Calculated properties

DFT-PBEsol run on CaRu2P2 (space group I4/mmm) finished: formation energy = -0.97 eV per atom
PBE0@PBE run on BaCaSn2O6 (space group P4/mmm) finished: theoretical band gap = 4.12 eV
rev-vdW-DF2 run on B1 SiC finished: volume = 8.3 Å³ per atom [experimental value: SiC (R3m): volume = 10.35 Å³/atom (diffraction)]
GW (G₀W₀@PBE) run on WSSe (space group P-3m1), +1.2% biaxial strain in the (0001) plane (remark: doubtful) finished: theoretical band gap = 1.88 eV [experimental value: WSSe (P3m1): optical gap = 1.84 eV (film, 1 layer, photoluminescence band centre)]
DFT (LDA) run on RbN2 (space group I4/mmm), -1.5% biaxial strain in the (100) plane finished: lowest optical phonon at the zone centre (negative if imaginary) = 188.8 cm⁻¹
PBE+D3 run on NaTl (space group Cmmm) finished: density of states within about 0.4 eV of the Fermi level = 0.504 states/eV per atom
SevenNet-l3i5 (machine-learned potential) run on V2InC (space group P6_3/mmc) finished: formation energy = -0.39 eV per atom
DFT-PBE run on MoRu3 (space group P-6m2), uniaxial strain ∥ [11-20]: +3% finished: volume = 14.4 Å³ per atom
DFT-PBE run on HfSn3O8 (space group Pm), uniaxial strain ∥ [100]: -1.6% finished: lattice constant a = 5.827 Å, lattice constant b = 3.988 Å, lattice constant c = 9.547 Å, density = 4.960 g/cm³, mean distance to the nearest neighbour = 1.997 Å, shortest distance from O to its first shell of neighbours = 1.930 Å
PET-OMat-S (machine-learned potential) run on HfTiN2 (space group P-3m1) finished: volume = 11.2 Å³ per atom
DFT-PBE run on MnFe2Ni9 (space group P-3m1), (0001)-plane biaxial strain: +3% finished: strain normal to the (0001) plane = -1.642 %
DFT-PBEsol run on Na2BaNBr (space group P4/mmm), (110)-plane biaxial strain: +2% finished: lattice constant a = 4.814 Å, lattice constant c = 5.496 Å, density = 3.615 g/cm³, mean distance to the nearest neighbour = 2.665 Å, shortest distance from Ba to its first shell of neighbours = 2.748 Å, longest distance from Ba to its first shell of neighbours = 2.748 Å